Computed values

GaAlO₃ (#146) by HSE06@PBE → computed bandgap 5.67 eV [experiment: GaAlO3 (alloy, R-3c): band gap 6.45 eV (film, XPS energy-loss onset)]
Al₃AsSb₂ (#156), -3% biaxial strain parallel to (101̄0), zero out-of-plane strain by PBE0@PBE → computed bandgap 1.75 eV
AlCl3 (C2/m), -0.5% uniaxial strain along [010] by PBEsol+D3 → computed bandgap 4.79 eV
ordered MoSe₀.₅Te₁.₅ (#156) by GW (G0W0 from PBE) (remark: doubtful) → computed bandgap 0.79 eV
Pb2SnS3 (Immm) by DFT-r2SCAN → computed bandgap 0.19 eV
Ta₂WCo₉ (#160), +1.5% [112̄0] uniaxial strain by DFT-PBE → computed bandgap 0.00 eV
Sr₂RuPbO₆ (#87) by LDA (VWN) → computed bandgap 0.00 eV
GeSi₂O₆ (#21), +2% [001] uniaxial strain by BLYP → computed bandgap 4.52 eV
ordered NaTa₀.₅Nb₀.₅O₃ (#123), applied [001]–[100] shear of +1.12% by HSE06@PBE → computed bandgap 3.57 eV
In₃NP₂ (#6), -0.8% (001) biaxial strain by DFT-r2SCAN → computed bandgap 0.00 eV
CaSe₂ (#139), +3% [001] uniaxial strain, lateral dimensions fixed by PBEsol+D3 → computed bandgap 0.00 eV
Mg2GeSiN4 (I-4), at 10 GPa by HSE06@PBE → computed bandgap 4.85 eV